First-principles data

Formula, Symmetry, System, experimental value, Method, Remark, Highest Γ-point phonon frequency [cm⁻¹]
Cd1 Hf1 Zn4, P4/mmm, -, -, PET-MAD-S 1.6 (machine-learned potential), without LO-TO splitting, 175
As1 O4 V1, I4₁/amd, -, -, DFT (LDA), without LO-TO splitting, 865
Ga1 In1 N4 Sc2, Pm, -, -, DFT-PBEsol, without LO-TO splitting, 641
sodium yttrium sulfide, I4₁/amd, -, "NaYS2 (R-3m): highest zone-centre phonon = 279 cm⁻¹ (powder, Raman)", DFT-PBEsol, without LO-TO splitting, 258
Ir3 La1 Rh2, P6/mmm, -, -, DFT-PBEsol, without LO-TO splitting, 225
Cu1 Li1 Sc2 Te4, I4̄2m, -, -, DFT (r2SCAN), without LO-TO splitting, 289
Al1 Cr1 Mn1 W1, F4̄3m, -, -, DFT (r2SCAN), without LO-TO splitting, 360
Ca2 S3 Y1, P3̄m1, "+3% strain along [0001], no Poisson relaxation", -, hybrid DFT (HSE06), without LO-TO splitting, 298
9R-barium ruthenate, -, strained +1.8% in shear between [11̄00] and [112̄0], "unstrained BaRuO3 (9-layer polytype, R-3m): highest zone-centre phonon = 625 cm⁻¹ (single crystal, 300 K, Raman scattering)", DFT-PBEsol, without LO-TO splitting, 685
Pt2 Sr1 Zr1, P4/mmm, -, -, PET-OMat-S (machine-learned potential), without LO-TO splitting, 181
La2MnCoSi6, Amm2, -2.25% biaxial strain in the (001) plane, -, DFT-PBEsol, without LO-TO splitting, 413
At3 Ga2, I4₁/amd, (110) in-plane biaxial strain of -0.75%, -, DFT (r2SCAN), without LO-TO splitting, 106
B2 cobalt aluminide, -, (111) in-plane biaxial strain of +1%, -, DFT (r2SCAN), without LO-TO splitting, 352
bismuth disulfide, C2/c, -, -, DFT-PBEsol, without LO-TO splitting, 435
antiperovskite Co₃InN, -, -, -, BEEF-vdW, without LO-TO splitting, 496
Ag1 Ga1 Mg1 Se3, Cm, -, -, DFT-PBEsol, without LO-TO splitting, 296
BiSb3STe5, Pm, -1.2% uniaxial strain along [001], -, r²SCAN+D3(BJ), without LO-TO splitting, 184
Cu1 La1 S3 Sn1, P2₁/m, -, -, DFT-PBEsol, without LO-TO splitting, 289
In2AlGaSe6, P1, -, -, DFT (r2SCAN), without LO-TO splitting, 402
Ca3 La1 Sr2, P4/mmm, -, -, DFT-PBEsol, without LO-TO splitting, 147
Be1 Cd2 Te5 Zn2, Imm2, -, -, DFT-PBEsol, without LO-TO splitting, 437
Ga1 In1 S3, Cmc2₁, -, -, DFT (LDA), without LO-TO splitting, 390
Ag1 S2 Y1, P3m1, -, -, DFT (r2SCAN), without LO-TO splitting, 320
Al1 Cu2 Ga1 Se4, I4̄, -, -, PET-OMAD-S (machine-learned potential), without LO-TO splitting, 340